{"formula": "Pd3CoGeSi3", "sg": "Pm", "xc": "GGA-PBEsol", "density of states within about 0.2 eV of the Fermi level [states/eV per atom]": 0.270}
{"formula": "intermetallic BaMg2LaFe", "sg": "P4/mmm", "case": "under biaxial strain of -1% in the (001) plane", "xc": "GGA-PBEsol", "density of states within about 0.2 eV of the Fermi level [states/eV per atom]": 0.917, "energy relative to the unstrained cell [meV/atom]": 1.172, "mean in-plane stress, positive in tension [GPa]": -0.725}
{"formula": "TiZr2Se3Te2S", "sg": "Cm", "case": "on the lattice of HfZr2Se3Te2S", "xc": "OFR2", "density of states within about 0.2 eV of the Fermi level [states/eV per atom]": 0.214}
{"formula": "Ta7Cr", "sg": "C2/m", "xc": "GGA-PBEsol", "density of states within about 0.2 eV of the Fermi level [states/eV per atom]": 1.145}
{"formula": "Rh3IrAl4", "sg": "P4/mmm", "case": "at 10 GPa", "xc": "WC", "density of states within about 0.2 eV of the Fermi level [states/eV per atom]": 0.273}
{"formula": "intermetallic MoGa", "sg": "I41/amd", "xc": "r²SCAN-L", "density of states within about 0.2 eV of the Fermi level [states/eV per atom]": 0.625}
{"formula": "titanium indium telluride (Ti2InTe4)", "sg": "P2/m", "case": "constrained to the Zr2InTe4 lattice", "xc": "HISS", "density of states within about 0.2 eV of the Fermi level [states/eV per atom]": 0.577}
{"formula": "Mn2AlB2 MAB phase", "sg": "Cmmm", "xc": "HISS", "density of states within about 0.2 eV of the Fermi level [states/eV per atom]": 0.223, "spin polarisation near the Fermi level [%]": -34.76, "largest spin moment on one atom [μB]": 1.031, "measured": "ordered moment = 0.71 μB (for Mn, 1.6 K, neutron powder diffraction)"}
{"formula": "UGeS", "sg": "P4/nmm", "xc": "PBEsol+SOC", "density of states within about 0.2 eV of the Fermi level [states/eV per atom]": 1.637, "largest spin moment on one atom [μB]": 1.314, "largest orbital moment on one atom, in size [μB]": 1.729, "measured": "ordered moment = 1.26 μB (for U, 4 K, neutron powder diffraction)"}
{"formula": "magnesium copper sulfide (Mg4CuS5)", "sg": "Immm", "xc": "GGA-PBEsol", "density of states within about 0.2 eV of the Fermi level [states/eV per atom]": 0.370}
{"formula": "nickel silver bromide (NiAgBr6)", "sg": "C2/m", "xc": "rev-vdW-DF2", "density of states within about 0.2 eV of the Fermi level [states/eV per atom]": 0.640}
{"formula": "ordered La2In0.5Ga0.5N", "sg": "P-6m2", "case": "constrained to the Sc4InGaN2 lattice", "xc": "HSE", "density of states within about 0.2 eV of the Fermi level [states/eV per atom]": 0.622}
{"formula": "NiSi2P3", "sg": "Imm2", "xc": "GGA-PBEsol", "density of states within about 0.2 eV of the Fermi level [states/eV per atom]": 0.232}
{"formula": "intermetallic Nb3Ta2W3", "sg": "Immm", "xc": "HSE", "density of states within about 0.2 eV of the Fermi level [states/eV per atom]": 0.668}
{"formula": "yttrium scandium selenide (YSc2Se3)", "sg": "P-3m1", "xc": "r²SCAN", "density of states within about 0.2 eV of the Fermi level [states/eV per atom]": 0.562}
{"formula": "TiMo5", "sg": "Cmmm", "xc": "HSEsol+SOC", "density of states within about 0.2 eV of the Fermi level [states/eV per atom]": 0.364}
{"formula": "Zr2Hf2CN3", "sg": "P3m1", "case": "under biaxial strain of +3% in the (0001) plane, other dimensions fixed", "xc": "GGA-PBEsol", "density of states within about 0.2 eV of the Fermi level [states/eV per atom]": 0.259, "energy relative to the unstrained cell [meV/atom]": 40.40, "mean in-plane stress, positive in tension [GPa]": 17.46}
{"formula": "Y2N3", "sg": "P-3m1", "xc": "r²SCAN+SOC", "density of states within about 0.2 eV of the Fermi level [states/eV per atom]": 1.176}
{"formula": "Zr4Ru2NiGa", "sg": "R-3m", "xc": "GGA-PBEsol", "density of states within about 0.2 eV of the Fermi level [states/eV per atom]": 0.797}
{"formula": "chromium silver telluride (CrAg3Te4)", "sg": "P-43m", "case": "constrained to the CrAg3Se4 lattice", "xc": "TASK", "density of states within about 0.2 eV of the Fermi level [states/eV per atom]": 0.440, "spin polarisation near the Fermi level [%]": 14.59, "largest spin moment on one atom [μB]": 3.369}
{"formula": "CeN (cerium nitride)", "sg": "Fm-3m", "case": "under biaxial strain of +0.5% in the (111) plane", "xc": "PBEsol+D3(BJ)+SOC", "density of states within about 0.2 eV of the Fermi level [states/eV per atom]": 1.632, "mean Fermi velocity [10⁵ m/s]": 1.744}
{"formula": "intermetallic La4Ir3Zn", "sg": "Pmm2", "case": "+3% uniaxial strain parallel to [100]", "xc": "SG4", "density of states within about 0.2 eV of the Fermi level [states/eV per atom]": 0.657, "energy relative to the unstrained cell [meV/atom]": 3.683, "uniaxial stress, positive in tension [GPa]": 1.645}
{"formula": "intermetallic CuZnGa2", "sg": "Cmcm", "case": "under biaxial strain of -3% in the (010) plane", "xc": "HSE12+SOC", "density of states within about 0.2 eV of the Fermi level [states/eV per atom]": 0.227, "energy relative to the unstrained cell [meV/atom]": 11.91, "mean in-plane stress, positive in tension [GPa]": -4.129}
{"formula": "Ti3STe5", "sg": "P3m1", "case": "+2% biaxial strain in the (0001) plane", "xc": "BEEF-vdW", "density of states within about 0.2 eV of the Fermi level [states/eV per atom]": 0.536}